## Cr3Si (Pm-3n)
BLYP results
C33: 418 GPa
C44: 119 GPa
C66: 119 GPa
experiment: C44 = 128.7 GPa (single crystal, ultrasonic wave speeds)